DFT results

[PBE] Ta5Cr3Al2C6 (P3m1), ε_biax = +3% in the (0001) plane, all other strains zero (remark: doubtful): DOS within ~0.4 eV of EF = 0.467 states/eV per atom, spin polarization around the Fermi energy = 34.27 %, highest spin magnetic moment among all atomic sites = 1.977 μB, E(ε) − E(0) = 30.63 meV per atom
[WC] ScGa2AlO6 (R3) (remark: doubtful): hole effective mass (harmonic mean over directions) = 2.034 m₀
[PBE+U] Mg2NiOF4 (Cmc2_1): volume = 12.3 Å^3/atom
[r2SCAN+D3(BJ)-ATM] α-magnesium chloride (R-3m): modulus of rigidity (Hill average) = 13.27 GPa, E_Hill = 33.29 GPa, second-order elastic constant C11 = 76.31 GPa, second-order elastic constant C12 = 18.96 GPa, second-order elastic constant C13 = 7.10 GPa
[PBEsol] Ti2AlSe4 (Fd-3m), at 9 GPa (remark: doubtful): magnetization M = 0.07 μB per atom
[PBEsol] PbSO3 (P21/m): volume = 14.5 Å^3/atom; vs experimental value: volume = 14.77 Å³/atom (diffraction)
[GFN1-xTB (tight binding)] gallium phosphide (GaP) (R-3m), (11-20) in-plane biaxial strain of +1%: E(ε) − E(0) = 1.950 meV per atom, mean biaxial stress (tension positive) = 1.309 GPa
[rev-vdW-DF2] WMoTe4 (P-6m2): bulk modulus B0 = 40 GPa